Calculations on rhombohedral Sn2Ge3 (R3m) with HSE12 yield a calculated band gap of 0.00 eV.

Calculations on trigonal Ba3ZrSn2O9 (P-3m1) with DFT (PBEsol) (remark: without LO-TO splitting) yield a highest zone-center phonon frequency of 770 cm-1.

With rev-vdW-DF2, we obtain for BaInAlTe4 (P4/nbm) a volume of 37.0 Å³/atom.

Calculations on rhombohedral MgSbO3 (R-3) with HISS+SOC yield a calculated smallest direct gap of 3.819 eV.

With rVV10, we obtain for orthorhombic carbon subsulfide (Cmce) (at a pressure of 1 GPa) a volume of 18.8 Å³/atom.

Calculations on BeHg3S4 (I-42m) with revTPSS (remark: doubtful: it includes the strain energy of another functional's geometry) yield a formation energy of -0.30 eV/atom.

Calculations on PtRhCuAl3 (I4/mmm) with hybrid DFT (HSE06) yield a volume of 13.6 Å³/atom.

Calculations on rhombohedral PbGe3Si2N8 (R3m) with PET-OMat-S (machine-learned potential) yield a lowest optical phonon at the zone centre (negative if imaginary) of 135.9 cm⁻¹, a mean lattice thermal conductivity at 300 K of 10.44 W/(m K), a lattice thermal conductivity across the c axis at 300 K of 9.623 W/(m K), a lattice thermal conductivity along the c axis at 300 K of 12.08 W/(m K) and a mean lattice thermal conductivity at 300 K with a single isotope of each element of 10.65 W/(m K).

Calculations on rhombohedral CsLi2AsBr6 (R-3) with DFT (r2SCAN) yield a calculated smallest direct gap of 3.482 eV.

Experimentally, unstrained InN (P63mc) has a volume of 15.39 Å³/atom (diffraction). With DFT (r2SCAN), we obtain for cubic indium nitride (F-43m) (+2.4% (001) biaxial strain) a volume of 15.9 Å³/atom.

Calculations on hexagonal W2C3 (P63/mmc) with r²SCAN+D3(BJ) yield a density of states within about 0.2 eV of the Fermi level of 0.151 states/eV per atom.

With MACE-MPA-0 (machine-learned potential), we obtain for Li2GaBTe4 (I-4) an elastic constant C44 of 17.73 GPa, a Poisson's ratio (Hill average) of 0.313, a longitudinal speed of sound in a polycrystal of 3.144 km/s, a transverse speed of sound in a polycrystal of 1.641 km/s and an elastic Debye temperature of 181.6 K.